First-principles data

InGa<sub>7</sub>Se<sub>5</sub>S<sub>3</sub> (P3m1, trigonal), neutral vacancy on the sulfur sublattice (site 2 of 3), 48-atom cell, from the pure elements by PBEsol+D3(BJ) (remark: doubtful: it includes the strain energy of another functional's geometry) → formation energy 2.35 eV
La3AgN (Cmcm, No. 63), neutral missing La atom (14-fold site), 30-atom supercell, referenced to the pure elements by DFT (PBEsol) → formation energy 2.20 eV
Hf<sub>2</sub>AlB<sub>6</sub>(10-10) surface (P6/mmm, hexagonal), 13.9 Å film by PET-OMat-S (machine-learned potential) → surface energy 2.97 J/m2
VSnS2Se2 (P2/m), sheet, 2 layers by MS0 (remark: doubtful: the cells may differ in a second way, such as a distortion that only some of them made, so their differences needn't come from the stated change) → density of states within about 0.2 eV of the Fermi level 0.258 states/eV per atom, spin polarisation near the Fermi level 51.80 %, largest spin moment on one atom 1.203 μB
LaRhAsO (P4/nmm, tetragonal), arsenic-site antimony, 1 in 8 by DFT (r2SCAN) → substitution energy 0.54 eV
CaAuAl (P4/nmm) by hybrid DFT (HSE06) (remark: doubtful: it includes the strain energy of another functional's geometry) → formation energy -0.65 eV/atom
TiSn<sub>2</sub>Pt<sub>2</sub>Se<sub>10</sub> (C2/m, monoclinic), two-dimensional (2D) nanosheet, 1 layer by rVV10 → electron affinity 5.58 eV
CoPt<sub>4</sub>(110) surface (I4/m, tetragonal), 8.6 Å film by DFT (PBEsol) → net magnetic moment 0.59 μB/atom
YTaO<sub>4</sub>(110) surface (I4<sub>1</sub>md, tetragonal), 7.3 Å film by sX-LDA → calculated band gap 4.89 eV; vs lab value: bulk YTaO4 (phase not stated): optical gap = 5.0 eV (luminescence excitation spectrum)
Mg<sub>4</sub>Cu<sub>2</sub>Zn(0001) surface (R-3m, rhombohedral), 21.1 Å film by hybrid DFT (HSE06) → density of states within about 0.2 eV of the Fermi level 0.290 states/eV per atom
Y<sub>3</sub>Rh<sub>2</sub>Sn(110) surface (P4/mmm, tetragonal), 9.5 Å film by hybrid DFT (HSE06) → density of states within about 0.2 eV of the Fermi level 0.592 states/eV per atom
3R-ScCuO<sub>2</sub>(11-20) surface, 8.0 Å film by hybrid DFT (HSE06) → mean distance to the nearest neighbour 1.882 Å, distance between the film's outermost nuclei 6.323 Å, shortest distance between two atoms 1.820 Å
In<sub>8</sub>PCAs<sub>6</sub> (P1, triclinic), close pair by DFT (r2SCAN) → shortest distance between the two C atoms 3.929 Å
La<sub>2</sub>SnSe<sub>5</sub>(100) surface (Pbam, orthorhombic), 12.1 Å film by DFT (r2SCAN) → surface energy 0.37 J/m2
Sc6CrTe2 (P-62m), S substituting for Te, 1 in 6 by DFT (LDA) → density of states within about 0.4 eV of the Fermi level 0.840 states/eV per atom
Ca<sub>3</sub>Mg<sub>4</sub>(10-10) surface (P6<sub>3</sub>/m, hexagonal), 8.1 Å film by r2SCAN+D3(BJ) → surface energy 0.72 J/m2
Nb<sub>4</sub>AlC<sub>2</sub>P (P-6m2, hexagonal) by r2SCAN+SOC → density of states within about 0.4 eV of the Fermi level 0.369 states/eV per atom
MnGaB(110) surface (Cmmm, orthorhombic), 8.3 Å film by hybrid DFT (HSE06) (remark: doubtful: it includes the strain energy of another functional's geometry) → surface energy 0.56 J/m2
MgScPt (P31m, trigonal), platinum-site gold (next to 6 Mg and 3 Sc), 1 in 18 by r2SCAN+SOC → density of states within about 0.4 eV of the Fermi level 0.697 states/eV per atom
Fe<sub>4</sub>Co<sub>2</sub>SnSi (P-4m2, tetragonal), iron-site ruthenium (13-fold site), 1 in 16 by OFR2 → density of states within about 0.4 eV of the Fermi level 0.626 states/eV per atom, spin polarisation near the Fermi level -5.88 %, net spin moment of the cell 41.14 μB, largest spin moment on one atom 2.832 μB
SnSi<sub>8</sub>C(010) surface (Cm, monoclinic), 3.7 Å film by MVS → ionization energy 5.54 eV
MgMn<sub>2</sub>Pd<sub>5</sub> (C2/m, monoclinic), palladium-site zinc (next to 2 Mg, 4 Mn and 6 Pd), 1 in 20 by DFT (r2SCAN) → substitution energy 0.27 eV
Cd<sub>2</sub>SPo(110) surface (I-42d, tetragonal), 8.9 Å film by HSEsol → calculated band gap 1.78 eV
YScIn<sub>2</sub>N<sub>4</sub> (Cmmm, orthorhombic), neutral scandium on the yttrium site, 32-atom cell, from the pure elements by DFT (PBEsol) → formation energy -0.19 eV
NbWSe<sub>2</sub>Te<sub>2</sub> (Cm, monoclinic), selenium-site bismuth (site 1 of 4), 12.5% Bi by rev-vdW-DF2 (remark: doubtful: the cells may differ in a second way, such as a distortion that only some of them made, so their differences needn't come from the stated change) → density of states within about 0.4 eV of the Fermi level 0.527 states/eV per atom
Ti2TaNb3 (P-1), (010) surface, 16.0 Å film by DFT (PBEsol) → surface energy 2.41 J/m2
Lu<sub>2</sub>Si<sub>2</sub>O<sub>7</sub> (C2/m, monoclinic), silicon-site bismuth, 1 in 8 by DFT (LDA) → calculated widest gap near the Fermi level 2.934 eV, calculated gap between filled and empty levels 0.366 eV; vs lab value: undoped Lu2Si2O7 (C2/m): optical gap = 7.15 eV (10 K, exciton peak in synchrotron VUV luminescence excitation)
Ir5Pd (P-3m1) by PET-OMAD-S (machine-learned potential) → formation energy 0.03 eV/atom
MoMn<sub>2</sub>Al (P4/mmm, tetragonal) by DFT (PBEsol) → lowest optical phonon at the zone centre (negative if imaginary) 133.6 cm⁻¹
TiAg<sub>3</sub>Zn<sub>12</sub> (P4/mmm, tetragonal), silver-site gold (site 1 of 2), 1 in 6 by PET-MAD-S 1.6 (machine-learned potential) → substitution energy -0.46 eV
MgZnSnO<sub>4</sub> (Imma, orthorhombic) by DFT (PBEsol) → mean electron effective mass 0.28 m_e
Cu3Al (Pmmn), Ga substituting for Cu (site 1 of 2), 1 in 24 by DFT (PBEsol) → density of states within about 0.4 eV of the Fermi level 0.299 states/eV per atom